Simulation summary

Measurements on unstrained Pb2MoO5 (C2/m) find a volume of 16.98 Å³/atom (diffraction). Calculations on lanarkite-type dilead molybdate (+1% uniaxial strain along [010]) with r2SCAN meta-GGA yield a mean atomic volume of 17.6 Å3/atom.